## Al₂GeO₆Zn in No. 187, under an applied pressure of 1.5 GPa
rev-vdW-DF2 results
density of states within about 0.2 eV of the Fermi energy: 0.083 states/eV per atom

## AsSiTa in No. 129, +0.5% (001) biaxial strain
PET-OMAD-S (machine-learned potential) results
mean atomic volume: 15.9 Å³/atom
measured: unstrained AsSiTa (P4/nmm): volume 16.03 Å³/atom (diffraction)

## Cd₃Ta in No. 221, -0.5% (001) biaxial strain
PBE results
mean atomic volume: 19.8 Å³/atom

## CdClS₂Sc in No. 10
WC results
formation enthalpy: -1.24 eV/atom

## LiMn₄NaS₈ in No. 216, under an applied pressure of 10 GPa
MACE-MPA-0 (machine-learned potential) results
mean atomic volume: 16.2 Å³/atom

## rock-salt IRb in No. 225
PBE+D3(BJ) results
orientationally averaged effective hole mass (harmonic average): 1.112 m_0

## HfO₈TiZr₂ in No. 6, +1.2% (001) biaxial strain
PET-MAD-S 1.6 (machine-learned potential) results
strain energy: 2.151 meV/atom
avg. in-plane stress (+ = tension): 2.519 GPa

## Cl₂NbP₂Sb in No. 156
SevenNet-l3i5 (machine-learned potential) results
remark: doubtful: it includes the strain energy of another functional's geometry
formation enthalpy: -0.31 eV/atom

## SSeW, 2D form, in-plane strain: +1.6%, biaxial
PBE results
remark: doubtful
ionisation energy: 5.02 eV

## CoNi₂Pd in No. 25
PBEsol results
density of states within about 0.2 eV of the Fermi energy: 1.424 states/eV per atom
mean Fermi speed: 2.135 10⁵ m/s
spin polarization near E_F: -78.38 %
largest atomic spin magnetic moment: 1.801 μ_B

## IrCo3GeSi3 in R3
PBEsol results
a: 6.379 Å
unit cell dimension c: 7.915 Å
calculated density: 9.394 g/cc
average nearest-neighbor distance ⟨d_NN⟩: 2.344 Å
minimum first-shell coordination distance d_min of Si: 2.332 Å
maximum distance from Si to its first-shell neighbors: 2.931 Å

## Ge5Si9 in Imm2
PBEsol results
theoretical E_g: 0.21 eV

## BiBr₂F₂Na in No. 99
GW (G0W0@PBE) results
theoretical E_g: 3.02 eV

## HfS₆SnZr in No. 156
PBE+D3(BJ) results
theoretical E_g: 0.79 eV

## α-N₄Si₃ in No. 159, +1% (0001) biaxial strain, out-of-plane dimension fixed
PBE results
average nearest-neighbor distance ⟨d_NN⟩: 1.749 Å
minimum first-shell coordination distance d_min of N: 1.742 Å
maximum distance from N to its first-shell neighbors: 1.770 Å

## MoSe₂, 2D form, in-plane strain: +0.75%, biaxial
GFN1-xTB (tight binding) results
strain energy: 1.072 meV/atom
mean in-plane stress (σ_xx + σ_yy)/2 (negative in compression): 0.691 N/m